Li3VO4 (P2/c), -3% uniaxial strain along [010]
functional: r2SCAN meta-GGA
calculated lowest direct bandgap: 2.674 eV
lab value: unstrained Li3VO4 (Pmn21): optical gap 3.87 eV (single crystal, UV-visible transmission edge)

La3CuPbSe7 (P63)
functional: AM05
calculated lowest direct bandgap: 0.472 eV

YCu2BiO2Se2 (Cmm2), at 5 GPa
functional: GW (G0W0 from r2SCAN)
calculated lowest direct bandgap: 2.085 eV

CdZn3S3Se (Cm)
functional: HSE06 hybrid DFT
calculated lowest direct bandgap: 2.636 eV

Sn4Hg2S3Te3 (Pm), at 4 GPa
functional: HSEsol
calculated lowest direct bandgap: 0.863 eV

In2PbZrO6 (R3)
functional: GW (G0W0 from r2SCAN)
calculated lowest direct bandgap: 4.284 eV
median optical transition energy: 8.269 eV

Ba2ScNbO6 (Amm2), under biaxial strain of -4.5% in the (010) plane, other dimensions fixed
functional: HSE06 hybrid DFT
calculated lowest direct bandgap: 2.054 eV

Ba2GeSe2S2 (P21/m), with the lattice vectors of Ba2SiSe2S2
functional: evGW0@PBEsol
calculated lowest direct bandgap: 3.234 eV

Cu2HgSnSTe3 (Cm), +1% uniaxial strain parallel to [010]
functional: HSE06 hybrid DFT
remark: doubtful
calculated lowest direct bandgap: 0.404 eV

LaAlP2O6 (R-3m)
functional: GW (G0W0 from HSE06)
calculated lowest direct bandgap: 5.227 eV

C3H6N2S (P21/c), at 2 GPa
functional: MS1
calculated lowest direct bandgap: 4.021 eV

bcc SF6 (Im-3m), at 4 GPa
functional: r2SCAN+D3(BJ)
calculated lowest direct bandgap: 7.128 eV

Sc2S2Te (P-3m1)
functional: HSE06 hybrid DFT
calculated lowest direct bandgap: 2.061 eV

FrLiHgSe2 (I-4m2)
functional: HSE06 hybrid DFT
calculated lowest direct bandgap: 1.615 eV
median optical transition energy: 6.109 eV

ZrPtS4 (P2/m), +1% uniaxial strain parallel to [001]
functional: evGW0@r2SCAN
calculated lowest direct bandgap: 1.955 eV

Ag3AuHg2O8 (P-1)
functional: DD-r2SCANH
calculated lowest direct bandgap: 1.674 eV

cadmium zirconate (Pnma)
functional: HSE06 hybrid DFT
calculated lowest direct bandgap: 4.110 eV

Pb6Zn4Se4TeS5 (Pm)
functional: r2SCAN meta-GGA
calculated lowest direct bandgap: 0.985 eV

SbSc3Se6 (P21/m)
functional: N12-SX
calculated lowest direct bandgap: 1.611 eV

C18H14O2Se2 (P-1), at 4 GPa
functional: HSE06+D3(BJ)
calculated lowest direct bandgap: 1.293 eV

Cs2PdHg2Cl8 (C2/m), on the lattice of Rb2PdHg2Cl8
functional: SCAN+rVV10
calculated lowest direct bandgap: 2.236 eV

Ti3PtS8 (R-3m), +1.5% biaxial strain in the (0001) plane
functional: HSE06+D3
calculated lowest direct bandgap: 0.954 eV
strain energy: 3.611 meV atom⁻¹
direction-averaged in-plane stress σ_ip (positive for tension): 2.165 GPa

C10H6Ga2F4N4 (C2/m)
functional: HISS
calculated lowest direct bandgap: 5.475 eV

In6WO12 (R-3), (11-20) in-plane biaxial strain of -1.5%
functional: HSE06 hybrid DFT
calculated lowest direct bandgap: 3.863 eV
strain energy: 5.147 meV atom⁻¹
direction-averaged in-plane stress σ_ip (positive for tension): -4.205 GPa

Lu2Pt2O7 (Fd-3m), -1.2% biaxial strain in the (111) plane
functional: mBJ
calculated lowest direct bandgap: 2.824 eV

NaHg2GaSe3S (Cm)
functional: evGW0@r2SCAN
calculated lowest direct bandgap: 1.241 eV

mercury(I) fluoride (I4/mmm), at 1.5 GPa
functional: GW (G0W0 from r2SCAN)
calculated lowest direct bandgap: 4.113 eV

Ba2BiTaO6 (C2/m), under biaxial strain of +3% in the (010) plane, other dimensions fixed
functional: HSE06 hybrid DFT
calculated lowest direct bandgap: 3.648 eV
direction-averaged in-plane stress σ_ip (positive for tension): 8.189 GPa
lab value: Ba2BiTaO6 (R-3): band gap 3.2 eV (film, 40 nm, optical absorption)

Y2C3N6 (C2/m)
functional: RS-DDH
calculated lowest direct bandgap: 4.350 eV

ZrAs2O6F2 (P-3m1), -2.4% uniaxial strain parallel to [0001]
functional: r2SCAN+D3(BJ)
remark: doubtful: it relaxed to a cell whose proportions differ from the given one's by over 8%
calculated lowest direct bandgap: 4.395 eV

BaBiCuTe3 (Cmcm)
functional: DFT (PBEsol)
calculated lowest direct bandgap: 0.856 eV

C11H8BrN3O (P-1), at 2 GPa
functional: rev-vdW-DF2
calculated lowest direct bandgap: 2.129 eV